With r2SCAN, we obtain for Pt$_2$Al$_3$ in No. 166 an average volume per atom of 15.1 Å^3/atom.
With HSE06, we obtain for LaLuO$_3$ in No. 187 an average volume per atom of 20.0 Å^3/atom.
Calculations on SiGe in P-3m1 (-0.75% biaxial strain in the (0001) plane) with GFN1-xTB (tight binding) yield an average volume per atom of 22.8 Å^3/atom.
With r2SCAN, we obtain for B$_2$NP in No. 115 (+1% uniaxial strain along [001]) an average volume per atom of 8.8 Å^3/atom.
With optB88-vdW, we obtain for Zr$_3$Se$_4$TeS in No. 8 an average volume per atom of 26.4 Å^3/atom.
Calculations on indium gallium aluminum oxide (InGaAl2O6) in R3m, rhombohedral with r2SCAN yield an average volume per atom of 10.3 Å^3/atom.
Calculations on NiRhSi4 in P4/mmm with SG4 yield an average volume per atom of 13.9 Å^3/atom.
With PBEsol, we obtain for Cd$_3$Zn$_2$SSe$_4$ in No. 160 an average volume per atom of 25.1 Å^3/atom.
Calculations on Li3LaBi2 in P-3m1 with r2SCAN yield an average volume per atom of 24.6 Å^3/atom. Experiment gives it a volume of 24.06 Å³/atom (200 K, diffraction).
With MN15, we obtain for GaAl$_3$Sb$_2$As$_2$ in No. 25 an average volume per atom of 25.5 Å^3/atom.
With r2SCAN+D3(BJ)-ATM, we obtain for BeO in P42/mnm an average volume per atom of 7.1 Å^3/atom. Measurements on it find a volume of 6.97 Å³/atom (diffraction).
With LC-ωPBE, we obtain for Ga3Al4As7 in I-4m2 an average volume per atom of 21.9 Å^3/atom.
Calculations on LiCa$_2$Mg$_3$Au$_6$ in No. 65 with HSE06 yield an average volume per atom of 19.8 Å^3/atom.
Calculations on GeSc4STe6 in P-3m1 with r2SCAN+rVV10+SOC yield an average volume per atom of 27.8 Å^3/atom.
Calculations on LiNbOsSi in No. 216 with MS2 yield an average volume per atom of 13.7 Å^3/atom.
Calculations on Na2TlInBr4 in P2/m (+1.5% uniaxial strain along [100]) with LDA yield an average volume per atom of 28.8 Å^3/atom.